Computed values

Calculations on Na2CdSe2 (Cc) with HSE06 yield a theoretical bandgap of 2.11 eV.

With DD-r2SCANH with spin-orbit coupling, we obtain for cesium dihydrogen phosphate (Fdd2) a theoretical bandgap of 9.69 eV.

Calculations on palladium(II) chloride (P42/mnm) with r2SCAN+rVV10 yield a theoretical bandgap of 0.67 eV.

With r2SCAN, we obtain for SmPb2Sn (P4/mmm) (remark: 4f levels left out) a theoretical bandgap of 0.00 eV.

Calculations on YThW2N6 (R32) with r2SCAN yield a theoretical bandgap of 0.00 eV.

Calculations on Li2CuP (P63/mmc) with HSEsol yield a theoretical bandgap of 0.00 eV.

With HSE06, we obtain for RbGaSe2 (I-42d) a theoretical bandgap of 2.69 eV.

Calculations on AgPdF3 (Imma) with r2SCAN yield a theoretical bandgap of 1.87 eV.

With HSE06, we obtain for Ta2O3Cl4 (C2/m) a theoretical bandgap of 4.27 eV.

Calculations on CsTaB2O6 (Cm) with HSE06 yield a theoretical bandgap of 4.88 eV.

With r2SCAN+rVV10, we obtain for RbNi2S3 (R-3m) a theoretical bandgap of 0.72 eV.

Calculations on manganese(III) hydroxide (P1) with r2SCAN+rVV10 yield a theoretical bandgap of 1.77 eV.

Calculations on HfONH (Pnma) with HSE06 yield a theoretical bandgap of 3.85 eV.

Calculations on Li2BaSi2N4 (P2/m) with HSE06 yield a theoretical bandgap of 3.74 eV.

Calculations on Y3Ag4Ge4 (Immm) with r2SCAN yield a theoretical bandgap of 0.00 eV.

With HSE06, we obtain for beta-lutetium pyrosilicate a theoretical bandgap of 6.51 eV. In experiments on it, the optical gap is 7.15 eV (10 K, exciton peak in synchrotron VUV luminescence excitation).

With r2SCAN, we obtain for Ba2LaSbO6 (R-3) a theoretical bandgap of 4.91 eV.

With r2SCANh, we obtain for Tl3SbS4 (I-43m) a theoretical bandgap of 2.23 eV.

With HSE06+D3, we obtain for FrAlHBr3 (P21/c) a theoretical bandgap of 6.33 eV.

Calculations on Na2TlGaSe4 (I-4) with HSE06 yield a theoretical bandgap of 2.00 eV.

With r2SCAN+U, we obtain for perovskite sodium uranate(V) a theoretical bandgap of 2.44 eV.

Calculations on RaMg2Cl6 (P-31m) with HSE06 yield a theoretical bandgap of 6.69 eV.

Calculations on LuAuAl2 (Cmcm) with r2SCAN yield a theoretical bandgap of 0.00 eV.

With HSE06, we obtain for BaSiF6 (R-3m) a theoretical bandgap of 10.30 eV.